Calculated properties

With PET-MAD corrected by r²SCAN, by classical dynamics, we obtain for orthorhombic Ba<sub>2</sub>PbMoO<sub>6</sub> in Cmc2<sub>1</sub>, no. 36 (element: O, temperature: 1200, vacancies: 2) a log10 of O's tracer diffusion coefficient (or its upper limit) at 1200 K with 2% of its sites empty, in dynamics under a potential corrected by DFT of -6.32 cm²/s, a log ionic conductivity of O (or its upper limit) at 1200 K with 2% of its sites empty of -0.70 log₁₀ of S/cm and an activation energy of O's diffusion with 2% of its sites empty, in dynamics under a potential corrected by DFT of 0.74 eV. With a learned potential, on slabs that it relaxed and DFT didn't, we obtain for trigonal Cs<sub>2</sub>Hf<sub>4</sub>Ti<sub>3</sub>C<sub>14</sub>Te<sub>6</sub>Se<sub>6</sub> in P3, no. 143 a mean surface energy of the equilibrium shape, from slabs that a learned potential relaxed and DFT didn't of 0.42 J/m², a share of the equilibrium shape on its main form of face, from slabs that a learned potential relaxed and DFT didn't of 75 %, a flatness of the equilibrium shape, from slabs that a learned potential relaxed and DFT didn't of 5.97, an elongation of the equilibrium shape, from slabs that a learned potential relaxed and DFT didn't of 1 and a sphericity of the equilibrium shape, from slabs that a learned potential relaxed and DFT didn't of 0.58. With DD-RSH-CAM, as a correction to r²SCAN+rVV10, we obtain for the (10-10) surface of Cs3Al2H3F6 in P63/m an ionisation energy by DD-RSH-CAM of 7.48 eV and an electron affinity by DD-RSH-CAM of -0.45 eV. With DFT-r2SCAN, we obtain for TaW2Co2NiB3 in P21/c (face: (1 0 0)) a surface energy of the lowest termination of (100) of 3.18 J/m². Calculations on KBa5BiZn3Ge5O21 in P21 with DFT-r2SCAN yield a net magnetic moment of 0.00 μB/atom. Calculations on cubic Mg<sub>4</sub>Rh<sub>7</sub>P<sub>6</sub> in Im-3m, no. 229 with DFT-r2SCAN yield a net magnetic moment of 0.00 μB/atom. Calculations on orthorhombic Ca<sub>2</sub>WTeO<sub>8</sub> in Pnc2, no. 30 with DFT-r2SCAN yield a volume of 13.7 Å³/atom. With r²SCAN+rVV10, we obtain for Ta14W6AsS39 in Pm a shear modulus of 36 GPa and a Young's modulus of 88 GPa. With RPBE, we obtain for tetragonal OsIr(102) surface in P4/nmm, no. 129 (remark: on (102), next to Ir and Os) an energy of N2's fragments side by side in RPBE of -0.99 eV. With DFT-r2SCAN, we obtain for orthorhombic LaFe<sub>3</sub> in Cmcm, no. 63 a density of 7.03 g/cm³, an energy above competing phases of 224 meV/atom, a cohesive energy of 4.26 eV/atom and a states at Fermi level of 0.68 per eV per atom. With r²SCAN+U, we obtain for monoclinic PtV<sub>2</sub>O<sub>6</sub> in C2/c, no. 15 a net magnetic moment of 0.00 μB/atom. With DFT-r2SCAN, we obtain for tetragonal Mo<sub>8</sub>Si<sub>15</sub>S in P4mm, no. 99 a density of 6.30 g/cm³, an energy above competing phases of 104 meV/atom, a cohesive energy of 5.32 eV/atom and a states at Fermi level of 0.14 per eV per atom. Calculations on monoclinic TiAl3MgNaSi2O12 in C2 with DFT-r2SCAN yield a formation energy of -3.11 eV/atom. With DFT-r2SCAN, we obtain for a neutral missing S atom (VS) in tetragonal NaBa<sub>4</sub>SiS<sub>4</sub> in I-4, no. 82 a change of the net moment by a vacancy of 0.92 μB. With DFT-r2SCAN, we obtain for cubic Ag<sub>3</sub>GeO<sub>4</sub> in P-43n, no. 218 a shear modulus of 22 GPa and a Young's modulus of 61 GPa. Calculations on MnAg3Sn4 in P-3m1 with DFT-r2SCAN yield a bulk modulus of 67 GPa. Calculations on triclinic Cs<sub>2</sub>K<sub>3</sub>Li<sub>3</sub>BaMgNi<sub>2</sub>As<sub>4</sub>S<sub>4</sub> in P-1, no. 2 with DFT-r2SCAN yield a density of 3.65 g/cm³, an energy above competing phases of 47 meV/atom and a cohesive energy of 3.35 eV/atom. Calculations on trigonal Ti<sub>5</sub>Si<sub>2</sub>N<sub>8</sub> in P-3m1, no. 164 with DFT-r2SCAN yield a volume of 9.9 Å³/atom. With r²SCAN+rVV10, we obtain for tetragonal K<sub>2</sub>LiPtF<sub>5</sub> in P4/mmm, no. 123 a computed band gap of 2.83 eV. With r²SCAN+rVV10, we obtain for rhombohedral ordered In<sub>1.5</sub>Al<sub>5.5</sub>O<sub>9</sub> in R32, no. 155 a bulk modulus of 129 GPa. Calculations on orthorhombic cesium strontium bromide in Pnma, no. 62 with PBEsol ΔSCF, scaled to measurement yield an estimated energy of Ce³⁺'s lowest 4f-5d absorption of 3.70 eV. As measured, Na2S (Fm-3m) has a volume of 23.39 Å³/atom (diffraction). Calculations on orthorhombic sodium monosulfide in Pnma, no. 62 with DFT-r2SCAN yield a volume of 21.1 Å³/atom. With DFT-r2SCAN, we obtain for orthorhombic RbMn<sub>7</sub>Ge<sub>2</sub> in Cmcm, no. 63 a computed band gap of 0.00 eV. Calculations on trigonal Ca<sub>3</sub>TeSe<sub>2</sub> in P-3m1, no. 164 with the study of doping limits (r²SCAN+rVV10, against HSE06's band edges) yield a n-type doping limit below the conduction-band bottom of -1.19 eV, a p-type doping limit above the valence-band top of -0.58 eV and a higher doping limit of -0.58 eV. With r²SCAN+rVV10, we obtain for orthorhombic H<sub>2</sub>SiCO(001) surface in Pnma, no. 62 an ionization energy of 5.38 eV. Calculations on cubic Sm<sub>4</sub>Ru<sub>7</sub>Ge<sub>6</sub> in Im-3m, no. 229 with DFT-r2SCAN yield a bulk modulus of 146 GPa. Calculations on GaAl(BO3)2 in Cc with DFT-r2SCAN yield a volume of 10.8 Å³/atom. With a learned potential, we obtain for GdTiTaO6 in P21/c (pair: Ta Ti) a cost of the cheapest exchange of two atoms by a learned potential, in cells that it relaxed and DFT didn't of 0.13 eV and a height of the lowest other order in the smallest cells, or in any if it lies clearly below the crystal, by a learned potential, in cells that it relaxed and DFT didn't of -2 meV per atom. With r²SCAN+rVV10, we obtain for tetragonal RbGaGe<sub>4</sub>Se<sub>10</sub> in I-4, no. 82 a density of 3.59 g/cm³, an energy above competing phases of 48 meV/atom and a cohesive energy of 3.41 eV/atom. Calculations on the (100) surface of In4SnBi4 in I4/m with r²SCAN+rVV10 yield a surface energy of 0.38 J/m2. With r²SCANh, we obtain for MgHfGe3O9 in R-3 a computed least direct gap of 5.97 eV, a density of 6.68 g/cm³ and an energy above competing phases of 28 meV/atom. Calculations on trigonal LuI<sub>2</sub> in P-3m1, no. 164 with r²SCAN+D4 yield a shear modulus of 10 GPa and a Young's modulus of 26 GPa.